1. orthorhombic zinc monoarsenide, +1.2% uniaxial strain along [010]: PET-OMat-S (machine-learned potential) cell volume per atom 20.2 Å³ per atom; vs experiment: unstrained ZnAs (Pbca): volume 19.46 Å³/atom (100 K, diffraction)
2. ordered WSe1.25Te0.75 (No. 156): HSE06@PBE calculated smallest direct gap 1.468 eV